We ran r2SCAN on Zr3Ni4Si3Ge (Imm2) (-3% biaxial strain in the (001) plane) and found that its calculated band gap is 0.00 eV.
When orthorhombic C7BrF4N (Pna21) (at 3 GPa) is calculated with HSE06+D3, the average volume per atom is 12.3 Å³/atom. In the lab, C7BrF4N (Pna21) at ambient pressure shows a volume of 14.34 Å³/atom (180 K, diffraction).
We ran PBEsol on NaF5 (I41/amd) (at 20 GPa) and found that its strong-absorption onset (α = 10 μm⁻¹) is 1.014 eV, its R(589 nm) is 79.12 %, its RI at 589 nm is 0.674, its 589 nm extinction coefficient is 3.179, its RI at 193 nm is 0.618 and its 193 nm extinction coefficient is 0.147.
When SnSi5N8 (Pm) (+2.25% shear strain between [010] and [001]) is calculated with HSE06, the calculated band gap is 4.64 eV.